compound & symmetry & case & functional & remark & result & expt. \\
\hline
NaCrO$_{2}$ & C2/m & lattice parameters set to CuCrO$_{2}$ values & rev-vdW-DF2 & - & maximum spin magnetic moment on a single atom 2.622 Bohr magnetons & - \\
KTlI2 & P-3m1 & - & DFT-PBEsol & - & calculated density 4.884 g/cc; average nearest-neighbor distance 3.479 Å; unit-cell parameter a 4.825 Å; c 8.387 Å; average I-site bond length (6 nearest neighbors) 3.487 Å & - \\
zinc-blende CdSe & - & - & AM05 & - & calculated direct gap E$_{g}$,dir 0.662 eV & band gap 1.7 eV (zincblende, 300 K) \\
FeSi-type RuSi & - & - & DFT-r2SCAN & - & calculated energy gap 0.28 eV & band gap 0.26 eV (electrical transport) \\
Ni4Ga2AlB2 & P4/mmm & - & DFT-PBE & - & heat of formation -0.22 eV atom⁻¹ & - \\
TiCrC$_{2}$ & R$\bar{3}$m & biaxial ε$_{∥}$ = +0.8%, (11$\bar{2}$0) plane & SevenNet-l3i5 (machine-learned potential) & - & strain energy E$_{s}$ 1.536 meV atom⁻¹; avg. in-plane stress (+ = tension) 3.315 GPa & - \\
HfWSe2Te2 & P2/m & - & MACE-MPA-0 (machine-learned potential) & - & B$_{0}$ 26 GPa & - \\
hexagonal Laves phase CaMg$_{2}$ & - & - & r2SCAN+D3(BJ) & - & D(E) averaged from about 0.4 eV below to about 0.4 eV above E$_{F}$ 0.612 states/eV per atom & - \\
FePtNi & P3m1 & - & optB86b-vdW & - & volume 12.9 Å³ per atom & - \\
chalcopyrite NaPN2 & I-42d & -0.8% biaxial strain in the (001) plane & DFT-PBEsol & - & total (electronic + ionic) dielectric constant 9.5 & - \\
AlB$_{5}$N$_{6}$ & Amm2 & - & GFN1-xTB (tight binding) & doubtful: it relaxed to a cell whose proportions differ from the given one's by over 8% & calculated energy gap 1.00 eV & - \\
SnSi$_{4}$C$_{5}$ & P3m1 & - & PET-OMAD-S (machine-learned potential) & - & heat of formation 0.04 eV atom⁻¹ & - \\
Ti$_{8}$N$_{5}$ & P$\bar{4}$m2 & - & revTPSS & - & D(E) averaged from about 0.4 eV below to about 0.4 eV above E$_{F}$ 0.562 states/eV per atom & - \\
InAuP$_{2}$ & P$\bar{4}$m2 & - & DFT-PBE & - & volume 23.1 Å³ per atom & - \\
BaPb$_{3}$ & R$\bar{3}$m & +2% strain along the [0001] axis, no transverse cell relaxation & DFT (LDA) & - & D(E) averaged from about 0.4 eV below to about 0.4 eV above E$_{F}$ 0.484 states/eV per atom; strain energy E$_{s}$ 2.772 meV atom⁻¹; tension-positive uniaxial stress 1.490 GPa & - \\
YSc3AlInN6 & Pmm2 & +0.8% uniaxial strain along [100] & DFT-PBEsol & - & longest N–neighbour distance in the first coordination sphere 2.331 Å; ⟨ε$_{⊥}$⟩ -0.169 % & - \\
Pt3Pd3GeSi2 & P-62m & - & LAK & - & D(E) averaged from about 0.2 eV below to about 0.2 eV above E$_{F}$ 0.180 states/eV per atom & - \\
Sb$_{2}$Se$_{2}$Te & - & sheet & DFT-HSE06 & doubtful & ionization energy 5.37 eV & - \\
cubic perovskite CaSnO3 & Pm-3m & at 2.5 GPa & rigid-ion Morse (force field) & - & volume 12.7 Å³ per atom & CaSnO3 (Pm-3m) at ambient pressure: volume 10.97 Å³/atom (diffraction) \\
MgCdSSe & Pmm2 & biaxial ε$_{∥}$ = -1%, (001) plane & DFT-HSE06 & - & calculated energy gap 2.70 eV & - \\
Mg$_{3}$MnGe$_{2}$O$_{8}$ & P2$_{1}$/c & - & PBE+U & - & heat of formation -2.57 eV atom⁻¹ & - \\
ZrTiVN$_{3}$ & P3m1 & - & PET-OMat-S (machine-learned potential) & - & elastic modulus C$_{44}$ 165.8 GPa & - \\
Cs$_{2}$Au$_{2}$Br$_{5}$Cl & Fmm2 & - & PET-OMat-S (machine-learned potential) & - & heat of formation -1.08 eV atom⁻¹ & - \\
Sc$_{4}$AlN$_{5}$ & I4/mmm & under 7.5 GPa pressure & DFT-r2SCAN & - & calculated energy gap 0.37 eV & - \\